Calculated properties

MgIn2SeSTe2 in P1 by PBEsol (remark: doubtful) -> static dielectric constant κ 11.2
(100) tetragonal Cs$_2$GeI$_4$ surface in I4/mmm, tetragonal, film thickness 8.7 Å by r2SCAN -> specific surface energy 0.15 J/m2
Zr2TiRuN4 in P21/m, (100) surface, 10.2 Å film by PBEsol -> computed bandgap 0.00 eV
(110) tetragonal Ca$_5$Zn$_4$Ge surface in P4/mmm, tetragonal, film thickness 5.1 Å by r2SCAN -> work function φ 2.70 eV
TiTa in P4/mmm by r2SCAN -> lattice parameter a 4.661 Å, lattice parameter c 6.469 Å, density 10.82 g cm⁻³, mean distance to the closest neighbouring atom 2.813 Å, min. internuclear distance 2.794 Å
CdZn3Se2Te2 in Amm2, As substituting for Te (next to 2 Cd and 2 Zn), 1 in 8 by HSE06 -> energy of substitution 1.58 eV
MgIn2As2 in P63/mmc by PET-OMat-S (machine-learned potential) -> K$_0$ 46 GPa
Sc2SbTe in R-3m by LDA -> density of states within about 0.4 eV of the Fermi energy 0.551 states/eV per atom
Y3PtAu2In3 in P-62m, (10-10) surface, 6.6 Å film by vdW-DF3-opt1 (remark: doubtful) -> density of states within about 0.2 eV of the Fermi energy 1.119 states/eV per atom
MgAl$_2$O$_4$ spinel by SevenNet-l3i5 (machine-learned potential) -> longitudinal sound velocity v$_l$ (polycrystalline) 9.435 km s⁻¹, v$_t$ (polycrystal) 5.226 km s⁻¹, Debye temperature from elastic wave velocities 811.5 K [measured: longitudinal speed of sound 9.785 km/s (spinel, 298 K, zero-pressure intercept of fit to high-pressure data, sideband fluorescence), transverse speed of sound 5470 m/s (spinel, average value), Debye temperature 860 K]
(101) tetragonal V$_3$Cr$_2$Ru surface in P4/mmm, tetragonal, film thickness 11.0 Å by r²SCAN+rVV10 -> density of states within about 0.2 eV of the Fermi energy 0.883 states/eV per atom
Pt$_3$Ag$_2$, (0001) slab, roughly 12 Å in thickness, outermost Pt sites occupied by Cu by PBEsol -> mean distance to the closest neighbouring atom 2.669 Å, vertical height h between the lowest and highest atoms 8.976 Å, first-neighbor distance from a substitutional site to the film's host atoms 2.648 Å
Ta$_2$NbP$_3$, (10-10) slab, ~10 Å slab cut parallel to the {11-20} planes of the hexagonal parent structure by mBEEF -> computed bandgap 0.00 eV
D019 WCo3 in P63/mmc, As substituting for W, 1 in 6 by r2SCAN (remark: doubtful: it includes the strain energy of another functional's geometry) -> energy of substitution 0.52 eV
tetragonal CuPN$_2$ in I-42d, tetragonal by r2SCAN -> lattice parameter a 4.461 Å, lattice parameter c 7.692 Å [measured: a = 4.503, c = 7.616 Å (powder X-ray diffraction)]
monoclinic InAl$_3$N$_4$ in P2$_1$, monoclinic, silicon dopant on a nitrogen site (Si$_{N}$) (site 1 of 4), 1 in every 16 substituted by PBEsol -> total magnetic moment per cell 1 Bohr magnetons, highest spin magnetic moment among all atomic sites 0.263 Bohr magnetons
MgYNiCu in F-43m, neutral Ni vacancy, 32-atom cell, from the pure elements by r2SCAN -> E$_f$ 0.36 eV
tetragonal Ga$_2$Se$_2$Te in I4$_1$md, tetragonal, platinum dopant on a gallium site (Pt$_{Ga}$), 1 in every 16 substituted by HSE06 -> energy of substitution 2.25 eV
monoclinic RbBS$_3$ in P2$_1$/c, monoclinic, barium dopant on a rubidium site (Ba$_{Rb}$), 1 in every 8 substituted by r2SCAN -> energy of substitution -0.87 eV
tetragonal Y$_2$ScAs$_2$ in P4/mbm, tetragonal by AM05 -> density of states within about 0.4 eV of the Fermi energy 0.760 states/eV per atom
(111) cubic Cu$_3$Sn surface in Pm-3m, cubic, film thickness 4.4 Å by rMS-RPBEl (remark: doubtful) -> work function φ 4.34 eV
monoclinic TiSnSSe$_3$ in Cm, monoclinic, 2D form, 1-layer by rVV10 -> E$_{form}$ -0.61 eV atom⁻¹
orthorhombic PbCdSn$_2$Te$_4$ in Pmmm, orthorhombic by PET-OMat-S (machine-learned potential) -> E$_{form}$ -0.32 eV atom⁻¹
Nb4TeS5 in Cm by SCAN+rVV10 -> computed bandgap 0.00 eV
tetragonal HfTiGe in P4/nmm, tetragonal, neutral hafnium vacancy (V$_{Hf}$), 24-atom simulation cell, with respect to the elemental phases by PBEsol -> E$_f$ 4.09 eV
monoclinic Ge$_2$Sn$_4$S$_4$TeSe in Cm, monoclinic by r2SCAN -> E$_{form}$ -0.29 eV atom⁻¹
monoclinic HfTa$_5$C$_5$ in C2/m, monoclinic by r²SCAN+SOC -> density of states within about 0.4 eV of the Fermi energy 0.300 states/eV per atom
rhombohedral Ba$_2$SrSi$_3$O$_9$ in R-3m, rhombohedral by optB86b-vdW (remark: doubtful: it includes the strain energy of another functional's geometry) -> ΔH$_{mix}$ relative to BaSiO$_3$ (R-3m) and SrSiO$_3$ (R-3m) 11.15 meV per atom
Ta10Ga6C in P-31m, Si substituting for Ga, 1 in 12 by HSE06 -> density of states within about 0.4 eV of the Fermi energy 0.339 states/eV per atom
(010) orthorhombic In$_3$AsSb$_2$ surface in Cmc2$_1$, orthorhombic, film thickness 9.3 Å by PBEsol (remark: doubtful) -> work function φ 4.28 eV
Li2FeAlO4 in Pmn21, neutral O vacancy (site 1 of 3), 32-atom cell by r2SCAN -> computed largest spacing between adjacent energy levels near the Fermi level 0.995 eV, computed occupied-unoccupied gap 0.021 eV
Sc4RuCu2Ga in R-3m, (10-10) surface, 6.6 Å film by PBEsol -> work function φ 3.51 eV